DFT results

crystal & symmetry & case & expt. & theory & remark & volume [A^3/atom] \\
\hline
Rh8Au & I4/mmm & - & - & GGA-PBEsol & - & 13.9 \\
CaMgCo2Si2 & P-3m1 & at 6 GPa & - & GGA-PBEsol & - & 14.8 \\
AgCdGaTe3 & Cc & - & - & r2SCAN meta-GGA & - & 32.2 \\
GeSe2 & I-42d & at 2 GPa & - & DFT-LDA & doubtful: it relaxed to a cell whose proportions differ from the given one's by over 8% & 23.5 \\
CaAuIn & Pnma & at 1 GPa & CaAuIn (Pnma) at ambient pressure: volume = 23.72 Å³/atom (diffraction) & GGA-PBEsol & - & 23.0 \\
ordered NiZr0.5Ti0.5 & C2/m & - & - & r2SCAN meta-GGA & - & 15.1 \\
PtPd6Cu & P4/mmm & - & - & PET-OMat-S (machine-learned potential) & - & 14.9 \\
ordered Ga0.6Al0.4P0.8As0.2 & R3m & +1% biaxial strain in the (0001) plane & - & TPSS & - & 21.5 \\